How well do first-principles methods describe LiFeSi2O6 (C2/c)?

Volume. Calculations give 10.48 Å³/atom with r²SCAN+U, 10.83 Å³/atom with PBE+U, 10.51 Å³/atom with HSE, 10.48 Å³/atom with r²SCAN and 10.98 Å³/atom with GGA-PBE. Measurements give 10.42 Å³/atom (diffraction), 10.42 Å³/atom (298 K, diffraction) and 10.39 Å³/atom (diffraction).